{"compound": "Hf3SeS", "space_group": "I4mm", "method": "r2SCAN+rVV10", "density ρ [g/cm3]": 10.84, "decomposition energy (negative if stable) [meV atom⁻¹]": 82, "energy of cohesion [eV per atom]": 6.36, "total density of states (TDOS) at E_F [per eV per atom]": 0.31}
{"compound": "YTa₃O₉", "space_group": "P2₁/m", "method": "HSE06", "calculated energy gap [eV]": 4.93}
{"compound": "SrIn₂P₂", "space_group": "R3̄m", "observed": "SrIn2P2 (P63/mmc): volume = 25.86 Å³/atom (90 K, diffraction)", "method": "HSE06+D3", "cell volume per atom [A^3/atom]": 25.1}
{"compound": "(101)-oriented Pt₂Zn surface", "space_group": "P2/m", "method": "r²SCAN", "work function φ [eV]": 5.26}
{"compound": "P₂O₃", "space_group": "P2₁", "method": "HSE06", "calculated energy gap [eV]": 3.06}
{"compound": "CdBeS2", "space_group": "Pna21", "method": "r²SCAN", "calculated E_g^dir [eV]": 3.04}
{"compound": "Sc₁₇TaMo₂TcO₃₆", "space_group": "P1", "method": "r²SCAN", "E_f [eV per atom]": -3.45}
{"compound": "Mg7MoInSn7Sb16", "space_group": "P1", "method": "r2SCAN+rVV10", "density ρ [g/cm3]": 4.80, "decomposition energy (negative if stable) [meV atom⁻¹]": 102, "energy of cohesion [eV per atom]": 2.92, "total density of states (TDOS) at E_F [per eV per atom]": 0.08}
{"compound": "SnV2Br6", "space_group": "P321", "method": "r2SCAN+rVV10", "cell volume per atom [A^3/atom]": 29.2}
{"compound": "(010)-oriented delta-WO₃ surface", "method": "r²SCAN", "γ_surf [J/m^2]": 0.65}
{"compound": "Co₄Ni₃Sn₇", "space_group": "P6/mmm", "method": "r²SCAN", "modulus of rigidity (G) [GPa]": 67, "elastic modulus [GPa]": 172}
{"compound": "CrRe2N2", "space_group": "Pbcm", "system": "(013) surface", "method": "r²SCAN", "work function φ [eV]": 4.79}